DFT results

famatinite Cu3SbS4 in I-42m by r2SCAN -> formation energy -0.32 eV atom⁻¹ [expt.: formation enthalpy -248 kJ/mol (powder, 298 K, EMF)]
Na2ZnGeO4 in Pc by r2SCAN -> formation energy -1.89 eV atom⁻¹
La3Ni4Si4 in Immm by r2SCAN -> formation energy -0.76 eV atom⁻¹
Sm2O2Se in P-3m1 by r2SCAN -> formation energy -3.37 eV atom⁻¹
CaSeO4 in Pnma by r2SCAN -> formation energy -1.79 eV atom⁻¹ [expt.: CaSeO4 (phase not stated): formation enthalpy -265.25 kcal/mol (298 K)]
CuZnP4O12 in C2/c by r2SCAN+U -> formation energy -2.19 eV atom⁻¹
Nb5H4 in Cccm by r2SCAN -> formation energy -0.27 eV atom⁻¹
alpha-GeSe in Pnma by HSE06+D3 -> formation energy -0.27 eV atom⁻¹ [expt.: formation enthalpy -50.3 kJ/mol (298.15 K)]
BaSr2Y2Cu2PtO10 in Cm by r2SCAN+U+rVV10 -> formation energy -2.51 eV atom⁻¹
NbZn6 in Fm-3m by r2SCAN -> formation energy 0.01 eV atom⁻¹
RbKS in F-43m by r2SCAN+rVV10 -> formation energy -1.24 eV atom⁻¹
BaFe2O4 in Cmc2_1 by r2SCAN -> formation energy -2.18 eV atom⁻¹
Ba2Nb5O9 in P4/mmm by r2SCAN -> formation energy -2.82 eV atom⁻¹
Ti3W in P2_1/m by r2SCAN -> formation energy 0.04 eV atom⁻¹
Hf4TaOs5 in P4/mmm by r2SCAN -> formation energy -0.68 eV atom⁻¹
NiPdGe2 in P2_1/m by r2SCAN -> formation energy -0.33 eV atom⁻¹
KPt2S3 in R-3m by r2SCAN -> formation energy -0.81 eV atom⁻¹
ReMnRh6 in P4/mmm by r2SCAN -> formation energy -0.19 eV atom⁻¹
NaTeF5 in Pnma by r2SCAN+rVV10 -> formation energy -2.55 eV atom⁻¹
CaZr2O5 in C2/c, NSP calculation by r2SCAN -> formation energy -3.54 eV atom⁻¹
ordered FeGa0.2Al0.8 in P4/mmm by r2SCAN -> formation energy -0.22 eV atom⁻¹
inverse Heusler Fe2CoGa by r2SCAN -> formation energy -0.12 eV atom⁻¹
Ni2TiO4 in Fd-3m by r2SCAN -> formation energy -2.10 eV atom⁻¹
Sr5(BO3)3Br in C222_1 by PBE0 -> formation energy -2.91 eV atom⁻¹
CoIn2O4 in Fd-3m by r2SCAN+U -> formation energy -1.71 eV atom⁻¹
Ag2Ga2TeS3 in C2 by r2SCAN+rVV10 -> formation energy -0.52 eV atom⁻¹
Co5GaS8 in F-43m by r2SCAN -> formation energy -0.57 eV atom⁻¹
Mg3InN in Pm-3m by r2SCAN -> formation energy -0.43 eV atom⁻¹
InGaSeS2 in Cmc2_1 by r2SCAN+rVV10 -> formation energy -0.77 eV atom⁻¹
Bi2ClF5 in Immm by r2SCAN+rVV10 -> formation energy -2.41 eV atom⁻¹
Bi2GeTe4 in R-3m by r2SCAN+rVV10 -> formation energy -0.20 eV atom⁻¹ [expt.: formation enthalpy -149.8 kJ/mol, or -0.2218 eV/atom (powder, 298 K, EMF of concentration cells)]
In3O4 in Fd-3m by r2SCAN -> formation energy -1.65 eV atom⁻¹